First-principles data

ordered Ge<sub>0.875</sub>Sn<sub>0.125</sub> [P3m1, no. 156], -3% (0001) biaxial strain
functional: SevenNet-l3i5 (machine-learned potential)
remark: without LO-TO splitting
highest zone-center phonon frequency: 233 cm-1
lab value: Ge0.875Sn0.125 (alloy, diamond cubic, biaxially strained, Fd-3m): highest zone-centre phonon 291.1 cm⁻¹ (film, 300 K, Raman spectroscopy)

FeCo3Ni8O16 [R3m]
functional: PBE+U
largest spin moment on one atom: 4.190 μB

ordered ZnS<sub>0.5</sub>Se<sub>0.5</sub> [P3m1, no. 156], +4.5% equibiaxial strain in (0001), other strain components zero
functional: HSE06@PBE
theoretical band gap: 2.27 eV

MnAu [R-3m, no. 166]
functional: DFT-PBE
remark: not the ground state
net magnetic moment: 2.00 μB/atom

ZrSn<sub>4</sub>S<sub>10</sub> [P-3m1, no. 164], -0.8% (0001) biaxial strain
functional: PBE+D3(BJ)
energy relative to the unstrained cell: 1.432 meV/atom
mean in-plane stress, positive in tension: -1.249 GPa

CdCoO<sub>2</sub> [Pmc2<sub>1</sub>, no. 26], AFM, alternating (001) planes
functional: DFT-PBEsol
net magnetic moment: 0.00 μB/atom

ScSbTe<sub>3</sub>, sheet
functional: DFT-PBE
remark: doubtful: the k-points may have missed a band edge, or a crossing of bands
theoretical band gap: 1.09 eV

Cr<sub>2</sub>MoO<sub>9</sub> [P4/mmm, no. 123]
functional: revPBE
net magnetic moment: 0.05 μB/atom